| Formula | Symmetry | Case | Theory | Result | expt. |
|---|---|---|---|---|---|
| Ba2Ir3Pt | Cm, No. 8 | - | r2SCAN | volumetric mass density 14.07 g/cc; average nearest-neighbor distance 2.900 Å; cell length a 9.753 Å; unit-cell parameter b 5.482 Å; lattice parameter c 9.787 Å; angle β between the conventional lattice vectors a and c 109.3 deg | - |
| PbZrO3 | Amm2, No. 38 | +1.5% uniaxial strain along [001] | r2SCAN | cell volume per atom 15 Å³ per atom | unstrained PbZrO3 (Amm2): volume 14.36 Å³/atom (diffraction) |